* WMoSe4 [P-6m2], +1.5% biaxial strain in the (0001) plane: PBE+D3(BJ) lowest optical phonon at the zone centre (negative if imaginary) 27.83 cm⁻¹
* AsNbO4 [Pmn21]: LAK theoretical band gap 2.94 eV
* BN [P-6m2]: GW (G0W0 from PBE) theoretical smallest direct gap 6.110 eV; vs measured: BN (hexagonal (layered), P63/mmc): smallest direct gap 6.42 eV (film, 300 K, photocurrent excitation spectroscopy)
* TiNbN2 [I41/amd]: optB88-vdW density of states within about 0.2 eV of the Fermi level 0.502 states/eV per atom, energy relative to the P-6m2 structure -68.09 meV/atom
* MnSi2 [I4/mmm]: PBE magnetic moment 0.31 μB per atom
* CrFeB8 [P2/m]: PBEsol formation energy -0.29 eV per atom
* GaSe [I4/mcm], -1.2% [110] uniaxial strain: r2SCAN mean transverse strain 0.259 %
* RbFeTe2 [C2/c]: PBE formation energy -0.49 eV per atom
* NiZnAl2 [P21/m], -1% biaxial strain in the (010) plane: PBE density of states within about 0.2 eV of the Fermi level 0.315 states/eV per atom, energy relative to the unstrained cell 1.538 meV/atom, mean in-plane stress, positive in tension -1.787 GPa
* MgCuO2 [P-6m2]: vdW-DF-cx density of states within about 0.2 eV of the Fermi level 0.457 states/eV per atom, mean Fermi velocity 2.964 10⁵ m/s
* Na2Au2PbGe [Cm], under biaxial strain of +1.5% in the (001) plane: PET-OMAD-S (machine-learned potential) volume 22.6 Å³ per atom
* KSrCO3F [P-6m2], +3% [0001] uniaxial strain: PBEsol static dielectric constant 11.9
* NbW2S6, sheet, strained +1% along both in-plane axes: GFN1-xTB (tight binding) density of states within about 0.2 eV of the Fermi level 0.626 states/eV per atom, energy relative to the unstrained cell 1.996 meV/atom, mean in-plane stress, positive in tension 1.050 N/m
* P2Se3, sheet, uniaxial strain of -1% in the sheet plane, transverse to the shortest primitive vector: PBEsol electron affinity 3.67 eV
* FeSn2 [I4/mcm], ferromagnetic (001) planes stacked antiferromagnetically: PBEsol volume 17.8 Å³ per atom; vs measured: FeSn2 (I4/mcm): volume 18.92 Å³/atom (295 K, diffraction)
* Zn2SSe [P63mc], under biaxial strain of +3% in the (0001) plane: PBE volume 22.8 Å³ per atom